{"formula": "WAl4", "sg": "Cm", "xc": "PBE", "b [angstrom]": 17.821, "c [angstrom]": 5.243, "β [°]": 99.98}
{"formula": "Ba3Gd2P4S16", "sg": "Pbcn", "xc": "PBEsol", "b [angstrom]": 10.217, "c [angstrom]": 12.560, "measured": "a = 19.127, b = 10.28, c = 12.648 Å (293 K, diffraction, on the paper's own axes)"}
{"formula": "K3Cu3Th2S7", "sg": "Cmcm", "xc": "r2SCAN", "b [angstrom]": 14.174, "c [angstrom]": 24.694}
{"formula": "CuMnO2", "sg": "C2/m", "xc": "PBE", "b [angstrom]": 2.882, "c [angstrom]": 5.917, "β [°]": 103.75, "measured": "a = 5.592, b = 2.883, c = 5.892 Å (on the paper's own axes)"}